DFT results

PET-OMat-S (machine-learned potential) run on Cu3PS2Se2 in C2 finished: volume = 19.2 Å³ per atom
EAM (force field) run on tetragonal Fe₂CoNi₅ in P4/mmm, tetragonal finished: volume = 11.1 Å³ per atom
r2SCAN+rVV10 run on BaO in P4/nmm, on the lattice of PbO (remark: without LO-TO splitting) finished: highest zone-center phonon = 458 cm⁻¹; vs measured: unstrained BaO (Fm-3m): highest zone-centre phonon = 146 cm⁻¹ (infrared TO mode)
GGA-PBEsol run on Ca2FeMoO6 in P21/c, -3% biaxial strain in the (010) plane (remark: doubtful) finished: volume = 10.4 Å³ per atom; vs measured: unstrained Ca2FeMoO6 (P21/c): volume = 11.52 Å³/atom (diffraction)
GGA-PBE run on orthorhombic TaSiCSn in Pmm2, orthorhombic, -1% uniaxial strain along [001] finished: lattice constant a = 3.001 Å, lattice constant b = 3.119 Å, lattice constant c = 7.273 Å, density = 8.287 g/cm³, mean distance to the nearest neighbour = 2.139 Å, shortest distance from Ta to its first shell of neighbours = 2.693 Å
GGA-PBEsol run on monoclinic MgZnSi₂N₄ in Pc, monoclinic, at 20 GPa finished: hole mass (harmonic mean over directions) = 1.095 m_e
HSE06 run on ZnTe finished: calculated smallest direct gap = 1.995 eV; vs measured: band gap = 2.25 eV (cubic, 300 K)
PBE+U run on triclinic SrMn₂Si₂O₈ in P1, triclinic finished: magnetic moment = 0.61 μB per atom
GGA-PBEsol run on cubic GeSn₅N₈ in F4̄3m, cubic finished: Poisson's ratio (Hill average) = 0.254, Vickers hardness (empirical estimate) = 16.22 GPa, longitudinal speed of sound in a polycrystal = 6.681 km/s, transverse speed of sound in a polycrystal = 3.838 km/s, elastic Debye temperature = 544.6 K
WC run on TiCoNi2Al2 in P3m1, +3% biaxial strain in the (0001) plane finished: density of states within about 0.2 eV of the Fermi level = 0.829 states/eV per atom, energy relative to the unstrained cell = 24.29 meV/atom, mean in-plane stress, positive in tension = 10.43 GPa
GGA-PBEsol run on InGaO3 in Pm-3m (remark: doubtful) finished: density of states within about 0.2 eV of the Fermi level = 0.360 states/eV per atom
GGA-PBE run on rhombohedral MgCr₄S₈ in R3m, rhombohedral, +1.5% uniaxial strain along [11-20] finished: volume = 18.4 Å³ per atom